DFT results

| Formula | Symmetry | Case | Theory | Atomic volume [Å³/atom] | experiment |
|---|---|---|---|---|---|
| trigonal Ga₃NPAs | P3m1 | - | PBEsol | 18 | - |
| MgTaNbO6 | P-421m | -2.4% uniaxial strain along [001] | MACE-MPA-0 (machine-learned potential) | 12 | - |
| niccolite (nickel arsenide) | - | - | PBEsol | 14 | volume = 14.07 Å³/atom (diffraction) |
| trigonal Al₂NP | P3m1 | - | PBEsol | 15 | - |